fluorite-type PtGa2 (Fm-3m): theory against experiment

Resistivity at 300 K: calculated: DFT-r2SCAN 10.86 μΩ cm; DFT-PBEsol 11.1 μΩ cm; PBEsol+SOC 12 μΩ cm | measured: 19.05 μΩ cm (single crystal, 293 K, four-probe)
Band gap: calculated: rSCAN 0.00 eV; PW91 0.00 eV; r2SCAN+SOC 0.00 eV; DFT-HSE06 0.00 eV; LDA (VWN) 0.00 eV; revPBE+SOC 0.00 eV; DFT-PBE 0.00 eV; revPBE 0.00 eV; DFT-r2SCAN 0.00 eV; RPBE 0.00 eV; DFT-PBEsol 0.00 eV; N12 0.00 eV; DFT (LDA) 0.00 eV; optB88-vdW 0.00 eV | measured: 0 eV (CaF2 type, a metal, no gap)
Superconducting temperature: calculated: PBEsol+SOC, by McMillan's formula 2.2 K; r2SCAN, by Allen and Dynes formula 2.7 K; PBEsol+SOC, by Allen and Dynes formula 2.3 K; DFT-r2SCAN 2.2 K; PBEsol+SOC 1.9 K; anisotropic Eliashberg theory in PBEsol 1.9 K; r2SCAN, by McMillan's formula 2.6 K; isotropic Eliashberg theory in PBEsol 1.9 K; isotropic Eliashberg theory in r2SCAN 2.2 K; anisotropic Eliashberg theory in r2SCAN 2.3 K | measured: 1.8 K (CaF2 type)
Lattice constant a: calculated: DFT-PBEsol 5.922 Å; DFT-r2SCAN 5.934 Å; DFT-PBE 6.01 Å | measured: 5.91 Å (C1 (fluorite or antifluorite type)); 5.923 Å (cubic); 5.92 Å (fluorite, 298 K); 5.911 Å (fluorite)
Volume: calculated: DFT (LDA) 16.93 Å³/atom; DFT-r2SCAN 17.42 Å³/atom; WC 17.35 Å³/atom; DFT-HSE06 17.52 Å³/atom; PET-OMAD-S (machine-learned potential) 17.28 Å³/atom; PET-MAD-S 1.6 (machine-learned potential) 17.54 Å³/atom; optB86b-vdW 17.66 Å³/atom; DFT-PBE 18.1 Å³/atom; N12 17.26 Å³/atom; DFT-PBEsol 17.31 Å³/atom; PW91 18.18 Å³/atom; revPBE 18.4 Å³/atom; LAK 18.01 Å³/atom; optB88-vdW 18.13 Å³/atom | measured: 17.21 Å³/atom (diffraction)